{"compound": "Sn2Pt2S7Se", "space_group": "Cm, #8", "system": "-3% [010] uniaxial strain, lateral dimensions fixed", "method": "GGA-PBE", "average nearest-neighbor distance [Å]": 2.436, "smallest first-neighbour distance of tin [Å]": 2.566, "maximum distance from Sn to its first-shell neighbors [Å]": 2.692}
{"compound": "Ir3AlPb2I2", "space_group": "Imm2, #44", "method": "r2SCAN+rVV10", "average DOS within approximately ±0.2 eV of the Fermi level [states/eV per atom]": 0.464}
{"compound": "NiAgIn3", "space_group": "P3m1", "system": "+1% biaxial strain in the (10-10) plane, other dimensions held", "method": "GGA-PBE", "average DOS within approximately ±0.2 eV of the Fermi level [states/eV per atom]": 0.299, "E_strained − E_unstrained [meV per atom]": 1.899, "mean in-plane normal stress in the tension-positive convention [GPa]": 1.476}
{"compound": "2H-aluminum nitride", "system": "(0001) plane strained biaxially by -1.6%", "method": "AM05", "remark": "without LO-TO splitting", "highest Γ-point phonon frequency [1/cm]": 731, "experiment": "AlN (F-43m): highest zone-centre phonon 646 cm⁻¹ (film, infrared spectroscopic ellipsometry)"}
{"compound": "Ge7Si3", "space_group": "R3m, #160", "system": "under uniaxial strain of +4.5% in the [0001] direction", "method": "GGA-PBEsol", "E_strained − E_unstrained [meV per atom]": 20.10, "uniaxial stress (tension positive) [GPa]": 6.156}
{"compound": "TaVS4", "space_group": "P-6m2, #187", "method": "DFT-LDA", "calculated band-gap energy [eV]": 0.00}
{"compound": "In2GaP2As", "space_group": "P3m1, #156", "method": "HSE06+D3(BJ)", "calculated minimum vertical band gap [eV]": 1.001}
{"compound": "HfNbO4", "space_group": "P-4m2, #115", "system": "under uniaxial strain of -3% in the [100] direction", "method": "GGA-PBEsol", "atomic volume [Å³/atom]": 10.4}
{"compound": "WMoO6", "system": "2D sheet", "method": "GGA-PBE", "remark": "doubtful", "electron affinity [eV]": 7.32}
{"compound": "LiMnPO4", "space_group": "Pnma", "method": "PW91", "largest local magnetic moment (spin contribution) [μB]": 4.585, "experiment": "ordered moment 4.29 μB (olivine, for Mn)"}
{"compound": "4H-zinc(II) selenide", "system": "+3.6% (0001) biaxial strain, out-of-plane dimension fixed", "method": "GGA-PBEsol", "remark": "doubtful", "low-frequency dielectric constant": 11.5, "experiment": "unstrained ZnSe (phase not stated): static permittivity 9.1 (single crystal, low frequency, cubic)"}
{"compound": "MoNbN2", "space_group": "P4/mmm, #123", "method": "GGA-PBE", "average DOS within approximately ±0.2 eV of the Fermi level [states/eV per atom]": 0.591}
{"compound": "K3TaNb2O9", "space_group": "Cmmm, #65", "system": "under uniaxial strain of -0.5% in the [010] direction", "method": "GGA-PBEsol", "calculated band-gap energy [eV]": 1.66}
{"compound": "W2Se3Te", "system": "sheet, +1.5% uniaxial strain in its plane, at right angles to a shortest lattice vector", "method": "GGA-PBE", "remark": "doubtful: the k-points may have missed a band edge, or a crossing of bands", "hole effective mass mh* harmonically averaged over directions [m₀]": 0.450}
{"compound": "W2MoO9", "space_group": "Cmmm, #65", "system": "under uniaxial strain of +2% in the [010] direction", "method": "GGA-PBE", "remark": "doubtful: the gap is so narrow that the bands may be inverted", "hole effective mass mh* harmonically averaged over directions [m₀]": 1.905}
{"compound": "Ga3AlSb4", "space_group": "P1", "system": "Cm order with 42% unlike pairs", "method": "GGA-PBEsol", "atomic volume [Å³/atom]": 28.7}